DFT results

According to r²SCAN, CsGdBeTe3 (space group Cmcm) has a volume of 36.3 Å³ per atom.

At the r²SCAN level, Li2Mg2Ge5O13 (space group P-1) shows a volume of 12.5 Å³ per atom.

According to r²SCAN, Mg2Co3Si (space group R-3m) has a volume of 13.2 Å³ per atom.

At the r²SCAN level, Mn13Fe2 (space group P-1) shows a volume of 14.1 Å³ per atom.

According to GGA-PBEsol, Hf2Pd2In (space group P4/mbm) has a volume of 18.6 Å³ per atom.

At the r²SCAN level, lanthanum nickel manganite (space group P21/c) shows a volume of 11.6 Å³ per atom.

According to r²SCAN, Hf3FeCo8 (space group R3m) has a volume of 13.1 Å³ per atom.

At the r²SCAN level, Hf2AlC MAX phase (space group P63/mmc) shows a volume of 16.6 Å³ per atom.

According to r²SCAN+U, PbCo2(HPO3)3 (space group R3m) has a volume of 11.6 Å³ per atom. When it is measured, the volume is 11.55 Å³/atom (293 K, diffraction).

At the r²SCAN level, MgNbN2 (space group R-3m) shows a volume of 10.4 Å³ per atom.

According to r²SCAN, TiVP (space group Pnma) has a volume of 13.4 Å³ per atom.

According to r²SCAN, SmGaSb2 (space group C2221) has a volume of 26.3 Å³ per atom. When SmGaSb2 (C2221) is measured, the volume is 25.77 Å³/atom (295 K, diffraction).

At the r²SCAN level, Ca3IrSi3 (space group Cmcm) shows a volume of 20.8 Å³ per atom.

According to r²SCAN, LiSrGa4 (space group P6/mmm) has a volume of 20.4 Å³ per atom.

According to r²SCAN, Tm5Ni2Pd (space group I4/mcm) has a volume of 21.7 Å³ per atom.

At the r²SCAN level, Tm6Pd2Al (space group Immm) shows a volume of 24.7 Å³ per atom.